Simulation summary

HSE06 gives InAl3P3As (space group Amm2) a Γ-point frequency of the computational cell's topmost phonon branch of 433.9 cm^-1. r2SCAN+D3(BJ) predicts that CdZn3Te2S2 (space group Amm2) (remark: doubtful) has a one-third of the trace of the high-frequency dielectric tensor of 6.766 and a static refractive index n(0) averaged over directions of 2.601. r2SCAN gives orthorhombic tridymite (SiO2) (space group C222_1) (+2% biaxial strain parallel to (100)) a mean atomic volume of 15.7 Å³ per atom. Experimentally, unstrained SiO2 (C2221) has a volume of 15.08 Å³/atom (diffraction). SCAN+rVV10 predicts that ordered Sn0.75Si0.25O2 (space group Immm) (remark: doubtful: it includes the strain energy of another functional's geometry) has an E_f of -2.11 eV per atom. HSE06 gives Ca4CoCuAg2N2 (space group I4/mmm) a calculated energy band gap of 0.00 eV. LDA predicts that RbO (space group Cmce) has a mean atomic volume of 20.5 Å³ per atom. SevenNet-l3i5+D3(BJ) (machine-learned potential) gives InS (space group Fmm2) (remark: without LO-TO splitting) a highest-frequency Γ mode without LO–TO splitting of 282 cm^-1. In the lab, InS (Pnnm) shows a highest zone-centre phonon of 317.6 cm⁻¹ (single crystal, 300 K, Raman scattering). OFR2 gives SrPbFeTaO6 (space group F-43m) (remark: not the ground state) a net magnetization of 0.50 μB/atom. r2SCAN+D3(BJ) gives ordered Zr0.5Ti0.5S2 (space group P-3m1) ((0001) biaxial strain, ε_∥ = -2.25%, ε_⊥ = 0) an average distance from each atom to its closest neighbor of 2.475 Å, a shortest Ti nearest-neighbour distance of 2.430 Å and a longest Ti bond length in the first coordination shell of 2.430 Å. PBEsol gives AlPS3Se (space group P1) (+0.8% biaxial strain in the (001) plane) a mean atomic volume of 23.0 Å³ per atom. r2SCAN gives Hf4NiGe (space group I422) (remark: doubtful) a phonon-limited in-plane resistivity ρ_ab at 300 K of 186.9 μΩ cm, a phonon contribution to the c-axis resistivity at 300 K of 75.99 μΩ cm, an electron-phonon mass enhancement parameter λ of 1.070 and a 300 K electron mean free path of 1.321 nm. HSE06+D3(BJ) predicts that VN2S6 (space group R3) (+1.5% biaxial strain in the (0001) plane) has a calculated energy band gap of 0.00 eV. MACE-MPA-0 (machine-learned potential) gives BaSr2CaO4 (space group Cmmm) a mean atomic volume of 17.7 Å³ per atom. r2SCAN predicts that CuGa3P2Se2 (space group P-4m2) has a conduction-band effective mass of 0.11 m_e. rVV10 gives MgZnPb2Br8 (space group C2/m) (ε_[010] = -4.5%, uniaxial) a calculated lowest direct bandgap of 2.630 eV. PET-MAD-S 1.6 (machine-learned potential) gives CaGa2S4 (space group Cccm) an E_f of -1.33 eV per atom.